Calculated properties

Within revPBE0+SOC, Ga₂Al₂PSb₂As (C2, no. 5) is found to have a bulk elastic modulus of 65 GPa.
Ti₂GaN (R3̄m, no. 166) was studied in HSE06 hybrid DFT, where its volume equals 12.8 A^3/atom.
Within DFT (PBEsol), Al4P2AsSb (Amm2) is found to have a volume of 23.1 A^3/atom.
In₄S₅Te (C2/m, no. 12) was studied in HSE06 hybrid DFT, where its volume equals 24.6 A^3/atom.
InAlSb₂ (R3m, no. 160) (+1.6% [112̄0] uniaxial strain) was studied in optB86b-vdW (remark: doubtful: the gap is so narrow that the bands may be crossed or inverted), where its calculated minimum direct band gap equals 0.119 eV.
Ba2ZnWO6 (Fm-3m) was studied in DFT (PBEsol), where its lowest zone-center optical phonon frequency (negative if imaginary) equals 105.5 1/cm.
corundum V2O3 (R-3c) (-1% biaxial strain in the (11-20) plane) was studied in PET-OMat-S (machine-learned potential) (remark: doubtful: it relaxed to a cell whose proportions differ from the given one's by over 8%), where its volume equals 10.6 A^3/atom. When unstrained V2O3 (R-3c) is measured, the volume is 9.91 Å³/atom (diffraction).
Ir₄P₄Te₃S (R3, no. 146) was studied in MACE-MPA-0 (machine-learned potential), where its volume equals 18.2 A^3/atom.
SrB₂SiO₆ (R3̄, no. 148) (lattice parameters set to CaB₂SiO₆ values) was studied in MACE-MPA-0 (machine-learned potential), where its lowest zone-center optical phonon frequency (negative if imaginary) equals 159.2 1/cm.
Within G0W0+BSE, LiNCO (Cmcm, no. 63) is found to have a binding energy E_bind of the lowest momentum-direct exciton of 3.054 eV, an energy of the lowest optically active exciton of 6.709 eV and a refractive index at 589 nm including excitonic effects of 1.694.
AlGa3Se6 (P1) was studied in B3LYP, where its elastic-constant Debye temperature TD equals 234.7 K.
Within r2SCAN meta-GGA, PdCuGa2 (Fm-3m) is found to have a theoretical density of 9.193 g/cm3, a mean distance to the closest neighbouring atom of 2.628 Å, a lattice constant a of 6.069 Å and a mean distance d_avg of the 8 nearest atoms from the Ga site of 2.628 Å.
Within r2SCAN+D4, Bi₃SbTe₆ (Pm, no. 6) is found to have an enthalpy of mixing ΔH_mix from the R3̄m end members Sb₂Te₃ and Bi₂Te₃ of 1.653 meV atom⁻¹.
Within r2SCAN meta-GGA, triclinic cupric tungstate (P1̄, no. 2) (remark: not the ground state) is found to have a lattice constant a of 4.719 Å, a b-axis length of 4.872 Å, a c of 5.872 Å, a theoretical density of 7.746 g/cm3 and a mean distance to the closest neighbouring atom of 1.849 Å. Measurements on CuWO4 (P-1) find a = 4.71, b = 5.845, c = 4.888 Å (on the paper's own axes) and a density of 7.5 g/cm³ (298 K).
BiMoN₃ (Cmcm, no. 63) was studied in DFT (PBEsol), where its lowest zone-center optical phonon frequency (negative if imaginary) equals -44.88 1/cm.
Within N12, CaTiIrIn (F4̄3m, no. 216) (remark: doubtful) is found to have an average electronic part of the relative permittivity of 26.81 and an orientationally averaged refractive index in the long-wavelength limit of 5.177.
Within GFN1-xTB (tight binding), GaAl₄P₅ (I4̄m2, no. 119) is found to have a lowest zone-center optical phonon frequency (negative if imaginary) of 80.00 1/cm.
Zn2SSe (I-42d) (+1% biaxial strain in the (110) plane) was studied in BLYP, where its E(ε) − E(0) equals 1.547 meV atom⁻¹ and its direction-averaged in-plane stress σip (positive for tension) equals 1.085 GPa.
Within HSE06 hybrid DFT, Cd₃ZnS₂Te₂ (R3m, no. 160) is found to have an average electron effective mass of 0.14 m₀.
Hf2TaVC4 (I4/mmm) was studied in PET-OMat-S (machine-learned potential), where its G_VRH equals 186.5 GPa, its aggregate Young's modulus Y (VRH) equals 448.9 GPa, its elastic stiffness c11 equals 545.2 GPa, its elastic stiffness c12 equals 113.2 GPa, its elastic stiffness c13 equals 106.3 GPa and its elastic stiffness c33 equals 528.1 GPa.
Co3Ga2Al (P4/mmm) was studied in DFT (PBEsol), where its lattice constant a equals 2.837 Å, its c equals 8.484 Å, its theoretical density equals 8.347 g/cm3 and its mean distance to the closest neighbouring atom equals 2.451 Å.
Be₂V (P6₃/mmc, no. 194) (lattice parameters set to Be₂Mo values) was studied in r2SCAN+D3(BJ)-ATM, where its density of states within about 0.4 eV of the Fermi energy equals 0.792 states/eV per atom.
Within r2SCAN meta-GGA, WMoTiC₃ (P6̄, no. 174) is found to have a ΔHf of -0.17 eV/atom.
Within r2SCAN+rVV10, Ge2S3Se (Pm) (+1% biaxial strain in the (100) plane) is found to have an E(ε) − E(0) of 2.458 meV atom⁻¹ and a direction-averaged in-plane stress σip (positive for tension) of 1.872 GPa.